Computed values

Within LDA, ZrTi3Si4 (Pmmm) (uniaxial strain ε = -1% along [100]) is found to have an average DOS within approximately ±0.2 eV of the Fermi level of 0.581 states/eV per atom.
PtNi3Si4 (Pm) (uniaxial strain ε = -1.5% along [010]) was studied in PBE, where its theoretical bandgap equals 0.00 eV.
Pt4GeSi3 (R3m) was studied in revPBE (remark: doubtful: it includes the strain energy of another functional's geometry), where its formation energy per atom equals -0.46 eV/atom.
Ag2Cu3NiSn2 (R3m) (at 1.5 GPa) was studied in MACE-MPA-0 (machine-learned potential), where its average volume per atom equals 15.8 Å³/atom.
Within PBE, Fe2Co3Ni3 (P4mm) (uniaxial strain ε = +1% along [001]) is found to have an average DOS within approximately ±0.2 eV of the Fermi level of 0.783 states/eV per atom, a spin polarization near the Fermi level of -58.32 % and a maximum site-projected spin moment of 2.681 Bohr magnetons.
InGa3Te2Se2 (P3m1) was studied in PBE+D3(BJ), where its polycrystalline shear modulus in the Voigt-Reuss-Hill approximation equals 17.11 GPa, its Hill Young's modulus E_H equals 42.57 GPa, its elastic stiffness constant C11 equals 73.14 GPa, its elastic stiffness constant C12 equals 20.53 GPa and its elastic stiffness constant C13 equals 12.46 GPa.
Within SCAN, Al (Fm-3m) is found to have an average volume per atom of 16.1 Å³/atom. Experiment gives it a volume of 16.60 Å³/atom (diffraction).
ZrGe2SiO8 (Cmmm) (+1.6% biaxial strain in the (001) plane) was studied in rigid-ion Morse (force field), where its total energy per atom referenced to zero strain equals 7.835 meV per atom and its mean biaxial stress (tension positive) equals 7.586 GPa.
Within LDA, In5ScN6 (P31m) is found to have a theoretical bandgap of 0.76 eV.
Within rigid-ion Morse (force field), Ba2SnTiO6 (Fm-3m) (uniaxial strain ε = -1% along [110]) is found to have a total energy per atom referenced to zero strain of 1.015 meV per atom and an axial stress under uniaxial loading (tensile positive) of -2.432 GPa.
MgSnO3 (R32) (uniaxial strain ε = -2.4% along [11-20]) was studied in rigid-ion Morse (force field), where its total energy per atom referenced to zero strain equals 3.972 meV per atom and its axial stress under uniaxial loading (tensile positive) equals -4.599 GPa.
AlSb (+4.5% equibiaxial strain in (111), other strain components zero) was studied in GW (G₀W₀@PBE), where its theoretical smallest direct gap equals 1.214 eV. In the lab, unstrained AlSb (zincblende, F-43m) shows a smallest direct gap of 2.22 eV.
In2GaAlN4 (P3m1) (uniaxial strain ε = -2.4% along [0001]) was studied in PBE, where its theoretical smallest direct gap equals 0.722 eV.
Within PBEsol, Te (C2/m) (remark: doubtful: the k-mesh, or the interpolation on it, may be too coarse) is found to have an average DOS within approximately ±0.2 eV of the Fermi level of 0.297 states/eV per atom.
Within PBE, Mg2Zn3S4Se (R3m) is found to have a length of lattice vector a of 3.955 angstrom, a c of 48.70 angstrom, a mass per unit volume of 3.413 g cm⁻³, a ⟨d_NN⟩ of 2.401 angstrom, a shortest S–neighbor distance in the first coordination shell of 2.357 angstrom and a first-shell S bond distance (max.) of 2.470 angstrom.
Within r2SCAN, rutile GeO2 (P42/mnm) is found to have a formation energy per atom of -1.82 eV/atom. Experimentally, GeO2 (P42/mnm) has a formation enthalpy of -580.2 kJ/mol (crII, 298.15 K).
CoAl (R-3m) (AFM, alternating (11-20) planes) was studied in PBE, where its mass per unit volume equals 5.833 g cm⁻³ and its ⟨d_NN⟩ equals 2.488 angstrom. Experiment gives Co0.4989Al0.4989 (alloy, B2, Pm-3m) a density of 6000 kg/m³ (polycrystal).
Within PBE, LiCu3Ru2S6 (C2/m) is found to have an average volume per atom of 19.3 Å³/atom.
CrFeCN (P3m1) (-2.4% biaxial strain in the (0001) plane, other dimensions held) was studied in MACE-MPA-0 (machine-learned potential) (remark: doubtful), where its total energy per atom referenced to zero strain equals 21.97 meV per atom and its mean biaxial stress (tension positive) equals -16.79 GPa.
EuMnS2 (Pnma) was studied in PBE+U, where its length of lattice vector a equals 7.014 angstrom, its unit cell dimension b equals 3.975 angstrom and its c equals 13.15 angstrom.
Within LDA, Al2AsSb (P3m1) is found to have a K_0 of 63 GPa.
Within GFN1-xTB (tight binding), Sn2GeSi (P3m1) (+1.5% biaxial strain parallel to (0001)) (remark: without LO-TO splitting) is found to have a highest Γ-point phonon frequency of 344 cm-1.
Zn3Al5 (P2/m) was studied in r2SCAN (remark: doubtful), where its average DOS within approximately ±0.2 eV of the Fermi level equals 0.284 states/eV per atom.
Within PBE, Sr2MgGe2O7 (P-421m) is found to have an electron effective mass of 0.40 mₑ.
SrTiO3 (P4mm) (under 10 GPa pressure) was studied in PBEsol, where its theoretical bandgap equals 1.89 eV. Experiment gives SrTiO3 (Pm-3m) at ambient pressure a band gap of 3.22 eV (ellipsometry).
Within rev-vdW-DF2, HgS (Cmcm) is found to have a mass per unit volume of 8.640 g cm⁻³, a ⟨d_NN⟩ of 2.678 angstrom, a length of lattice vector a of 3.752 angstrom, a unit cell dimension b of 12.52 angstrom, a c of 3.809 angstrom and an average of the 5 shortest interatomic distances from the Hg site of 2.717 angstrom. Experimentally, HgS (cinnabar, P3121) has a density of 8.176 g/cm³ (298 K, artificial).
Within PET-OMat-S (machine-learned potential), Ga3PAsSb (Cm) is found to have a lowest zone-centre optic mode frequency (negative when imaginary) of 39.28 cm-1.
Cu2CdSnO4 (P-3m1) was studied in LDA, where its net magnetic moment μ equals 0.06 Bohr magnetons per atom.
Within PBE, Ga2Al2PAs3 (Cm) (uniaxially strained by +2% along [100], zero transverse strain) is found to have a theoretical smallest direct gap of 0.973 eV.
Within r2SCAN, PtCuAsS2 (Cmc21) (uniaxial strain ε = -2.4% along [010]) is found to have a length of lattice vector a of 3.812 angstrom, a unit cell dimension b of 15.45 angstrom, a c of 5.891 angstrom, a mass per unit volume of 7.615 g cm⁻³, a ⟨d_NN⟩ of 2.282 angstrom and a shortest As–neighbor distance in the first coordination shell of 2.272 angstrom. Experimentally, PtCuAsS2 (Cmc21) has a = 3.756, b = 15.876, c = 5.852 Å (diffraction, on the paper's own axes). Experimentally, unstrained PtCuAsS2 (daomanite, Ama2) has a density of 7.57 g/cm³.
cotunnite-type SrH2 (Pnma) (-3.6% biaxial strain in the (001) plane) was studied in HSE06@PBE, where its theoretical smallest direct gap equals 4.912 eV.
Within HSE06@PBE, MgCdZnS3 (P3m1) is found to have a theoretical bandgap of 2.56 eV.